Simulation summary

Formula & Space group & System & Theory & Remark & Result & lab value \\
\hline
monoclinic Ga$_{3}$Al$_{2}$P$_{3}$As$_{2}$ & Cm & silicon dopant on an arsenic site (next to 3 Al and 1 Ga), sublattice concentration 1/6 & RPBE+D3 & doubtful: it includes the strain energy of another functional's geometry & ΔE$_{sub}$ 2.0 eV & - \\
monoclinic WSeS & C2/m & nanosheet, 1 monolayer & r2SCAN+D3(BJ) & - & electron affinity (EA) 3.7 eV & - \\
B2 TiRu & Pm-3m & - & r2SCAN meta-GGA & - & enthalpy of formation -0.8 eV atom⁻¹ & formation enthalpy -154 kJ/mol (calorimetry) \\
trigonal La$_{3}$YO$_{6}$ & P3m1 & neutral missing oxygen atom (site 4 of 6), 30-atom simulation cell, with respect to the elemental phases & DFT-LDA & doubtful: it includes the strain energy of another functional's geometry & energy of formation 6.9 eV & - \\
SiSn & Pmma & (001) surface, 6.0 Å film, hydrogen-capped & DFT (PBEsol) & - & film thickness t between the outermost non-hydrogen atom centers 4.208 angstrom; closest contact distance among atoms other than hydrogen 2.435 angstrom & - \\
hcp Ru & P6$_{3}$/mmc & neutral lattice vacancy, 36-atom simulation cell, with respect to the elemental phases & PET-OMat-S (machine-learned potential) & - & energy of formation 2.8 eV & - \\
Ti4AgCu & P4/mmm & (110) surface, 6.2 Å film & r2SCAN+rVV10 & - & near-Fermi-level density of states (DOS, window half-width ≈ 0.2 eV) 1.608 states/eV per atom & - \\
Li2AuGa & F-43m & neutral Au-on-Li antisite (next to 4 Ga and 4 Li), 32-atom cell & DFT (PBEsol) & - & near-Fermi-level density of states (DOS, window half-width ≈ 0.4 eV) 0.291 states/eV per atom & - \\